When demicheleite-(I) (bismuth sulfide iodide) in Pnma is calculated with r²SCAN-L, the lattice constant a is 8.747 Å, the lattice constant b is 4.199 Å and the lattice constant c is 10.659 Å. In experiments on BiSI (Pnma), a = 8.46, b = 4.14, c = 10.15 Å (diffraction, on the paper's own axes).

When Cu12Sb4S13 in I-43m is calculated with optB88-vdW, the lattice constant a is 10.394 Å. Experiment gives it a = 10.327 Å (tetrahedrite).